Computed values

crystal & symmetry & theory & volume [Å³ per atom] & observed \\
\hline
rhombohedral Ba23SrBi15O60(NO4) & No. 160 & r²SCAN & 18 & - \\
tetragonal Ba2La3ZnS4 & No. 139 & r²SCAN & 29 & - \\
rhombohedral erbium orthoborate & No. 167 & r²SCAN & 11 & ErBO3 (C2/c): volume = 10.79 Å³/atom (293 K, diffraction) \\
Bi2MnO4 & P42/mbc & r2SCAN+rVV10 & 16 & - \\
tetragonal Fe2B & I4/mcm & r²SCAN & 9 & volume = 9.24 Å³/atom (diffraction) \\
Ba2PbTiO6 & Fm-3m & r²SCAN & 14 & - \\
rhombohedral La3InO6 & No. 146 & r²SCAN & 16 & - \\
monoclinic Ti4Sn2O9 & No. 5 & r²SCAN & 14 & - \\
orthorhombic PtRuO4 & No. 65 & r²SCAN & 11 & - \\
orthorhombic Ti3CO2 & No. 70 & r²SCAN & 10 & - \\
orthorhombic Zr4WMoC2N2 & No. 51 & r²SCAN & 13 & - \\
trigonal La2Bi4Al3Ir3O18 & No. 147 & r²SCAN & 12 & - \\